GGA-PBEsol gives a (100)-oriented AgAu₃Pd₂ surface (C2/m) (4.6 Å thin film) a surface energy σ of 1.23 J m⁻². GGA-PBE gives a (100)-oriented Ni₂LaSi₂ surface (I4/mmm) (8.2 Å thin film) (remark: doubtful: it includes the strain energy of another functional's geometry) a surface energy σ of 1.43 J m⁻². GGA-PBE gives a neutral missing In atom (site 2 of 2) in AlIn₂Sb₃ (P3m1) (cell size N_atoms = 24) a calculated maximum gap around the Fermi energy of 0.236 eV and a calculated E_LUMO − E_HOMO of 0.000 eV. r²SCAN predicts that a (010)-oriented Mo₂ZrN₃ surface (Cmc2₁) (15.0 Å thin film) has a surface energy σ of 1.87 J m⁻². DFT-LDA gives a (100)-oriented rutile GeO₂ surface (P4₂/mnm) (6.6 Å thin film) a surface energy σ of 1.40 J m⁻². SevenNet-l3i5 (machine-learned potential) gives a neutral S-on-W antisite defect in TiWS₂Te₂ (P6̄m2) (24-atom supercell, referenced to the pure elements) (remark: doubtful: it includes the strain energy of another functional's geometry) an E_form of 1.71 eV. r²SCAN predicts that the (11-20) surface of TiNbN2 (P-6m2) (5.8 Å film) has a calculated band-gap energy of 0.00 eV. GGA-PBE gives a neutral monovacancy in hcp Zn (cell size N_atoms = 36) an electronic density of states near the Fermi level (within about 0.4 eV) of 0.221 states/eV per atom. GGA-PBEsol gives ordered CdAs₁.₅P₀.₅ (C2) (remark: doubtful) an εs of 19.7. r²SCAN predicts that a N atom occupying an O lattice site (next to 1 Nb and 1 Ta) in NbTaO₅ (P2₁/m) (on 1 of 20 sublattice sites) (remark: doubtful) has a calculated maximum gap around the Fermi energy of 1.603 eV. GGA-PBE predicts that TaWCO (P3m1) has an electronic density of states near the Fermi level (within about 0.2 eV) of 0.808 states/eV per atom and an average band velocity magnitude at EF of 1.977 10⁵ m/s. GGA-PBE gives Au₂Sc (I4/mmm) an average volume per atom of 18.8 Å³/atom. HSE06@PBE gives a free-standing 2D crystal of WSSe (P3̄m1) (3-layer slab) a calculated band-gap energy of 1.38 eV. Experiment gives WSSe (P3m1) an optical gap of 1.89 eV (film, 1 layer, 4 K, reflectance contrast and photoluminescence). r²SCAN gives ZrSSe (P3m1) a mh* (harmonic average over directions) of 0.402 m_0. DFT-LDA predicts that a (112̄0)-oriented ordered LiCl₀.₆Br₀.₄ surface (R3̄m) (5.4 Å thin film) has an average nearest-neighbor distance of 2.456 angstrom, a film thickness t from the outermost nuclear positions of 3.859 angstrom and a shortest nearest-neighbor distance of 2.372 angstrom. PBE+D3(BJ) gives BiInSbAsSeTe₅ (Pm) a calculated band-gap energy of 0.00 eV. PET-OMat-S (machine-learned potential) gives α-Ga2O3 (R-3c) an average volume per atom of 10.1 Å³/atom. Experimentally, Ga2O3 (C2/m) has a volume of 10.44 Å³/atom (273 K, diffraction). DFT-LDA gives a free-standing 2D crystal of MoZrS₄ (Pmmn) (1L) (remark: doubtful: it includes the strain energy of another functional's geometry) a formation energy from the elements of -1.23 eV atom⁻¹. HSE predicts that a free-standing 2D crystal of MoS₂ has an ionisation energy of 6.40 eV. GGA-PBEsol predicts that Pb substituting for Pt (next to 5 Ge, 4 Ni and 1 Si) in Pt2Ni2SiGe3 (Pm) (1 in 8) has an electronic density of states near the Fermi level (within about 0.4 eV) of 0.386 states/eV per atom. rev-vdW-DF2 predicts that H2NiO2 (P-3m1) (under +0.75% of biaxial strain in the (0001) plane) has a maximum site-projected spin moment of 1.588 Bohr magnetons. Measurements on unstrained H2NiO2 (beta, brucite type, P-3m1) find an ordered moment of 2 μB (powder, for Ni, neutron diffraction). rev-vdW-DF2 predicts that a free-standing 2D crystal of tetragonal SnO (3-layer slab) has a cleavage energy of 0.42 J m⁻². GGA-PBE gives a (112̄0)-oriented Al₃PAs₂ surface (P3m1) (8.0 Å thin film) an EA of 4.25 eV. GGA-PBEsol predicts that CuCaP (P6₃/mmc) has a formation energy from the elements of -0.90 eV atom⁻¹.